Calculated properties

With PBEsol, we obtain for AgNi2S4 (P2/m, monoclinic) a V/N of 16.5 A^3/atom.

With PBEsol, we obtain for Ag4C4N4Te3S (Pm, monoclinic) (biaxially strained by +4.5% in the (001) plane) a V/N of 26.6 A^3/atom.

With PBEsol, we obtain for CuSmGe (Cmcm, orthorhombic) a V/N of 20.0 A^3/atom.

Calculations on K2NiF4-type Ca2SiO4 (at 8 GPa) with LDA yield a V/N of 9.9 A^3/atom. Experiment gives Ca2SiO4 (P21/c) at ambient pressure a volume of 12.32 Å³/atom (diffraction).